trigonal Te (P3121): theory against experiment

### Transverse speed of sound
| source | value | notes |
|---|---|---|
| PBE+SOC | 1.52 km/s | calculated |
| GGA-PBE | 1.561 km/s | calculated |
| AM05 | 1.866 km/s | calculated |
| GGA-PBEsol | 1.885 km/s | calculated |
| r2SCAN+rVV10 | 1.6 km/s | calculated |
| PBE+D3 | 1.806 km/s | calculated |
| PET-MAD-S 1.6 (machine-learned potential) | 1.178 km/s | calculated |
| r2SCAN+D3(BJ) | 1.585 km/s | calculated |
| SevenNet-l3i5 (machine-learned potential) | 1.016 km/s | calculated |
| DFT-LDA | 1.95 km/s | calculated |
| r²SCAN | 1.389 km/s | calculated |
| PBE+D4 | 1.943 km/s | calculated |
| PBEsol+D4 | 2.01 km/s | calculated |
| PET-OMat-S (machine-learned potential) | 1.385 km/s | calculated |
| expt. | 1.41 km/s | polycrystal, 98% dense, ultrasonic pulse-echo |

### Bulk modulus
| source | value | notes |
|---|---|---|
| DFT-LDA | 41.46 GPa | calculated |
| r²SCAN | 16.27 GPa | calculated |
| r2SCAN+D3(BJ) | 22.24 GPa | calculated |
| GGA-PBE | 20.86 GPa | calculated |
| SevenNet-l3i5 (machine-learned potential) | 25.4 GPa | calculated |
| r2SCAN+D4 | 20.55 GPa | calculated |
| RPBE+D3 | 22.43 GPa | calculated |
| PBEsol+D3 | 47.89 GPa | calculated |
| GGA-PBEsol | 36.88 GPa | calculated |
| PET-MAD-S 1.6+D3(BJ) (machine-learned potential) | 21.82 GPa | calculated |
| PBE+D3(BJ) | 36.36 GPa | calculated |
| MS2 | 24.47 GPa | calculated |
| PBE+SOC | 19.86 GPa | calculated |
| PET-MAD-S 1.6 (machine-learned potential) | 17.72 GPa | calculated |
| expt. | 23 GPa | measurement temperature between 1 and 300 K |
| expt. | 23.3 GPa | 298 K |

### C11
| source | value | notes |
|---|---|---|
| PET-MAD-S 1.6+D3(BJ) (machine-learned potential) | 28.15 GPa | calculated |
| PET-OMat-S (machine-learned potential) | 32.33 GPa | calculated |
| SevenNet-l3i5 (machine-learned potential) | 29.16 GPa | calculated |
| optB88-vdW | 39.13 GPa | calculated |
| PBE+SOC | 27.37 GPa | calculated |
| MS2 | 36.15 GPa | calculated |
| GGA-PBE | 28.95 GPa | calculated |
| GGA-PBEsol | 53.87 GPa | calculated |
| PBE+D3 | 47.24 GPa | calculated |
| r²SCAN | 20.53 GPa | calculated |
| PET-OMat-S+D3(BJ) (machine-learned potential) | 44.69 GPa | calculated |
| PBEsol+D4 | 65.58 GPa | calculated |
| DFT-LDA | 59.65 GPa | calculated |
| AM05 | 48.73 GPa | calculated |
| expt. | 32.7 GPa | trigonal, single crystal |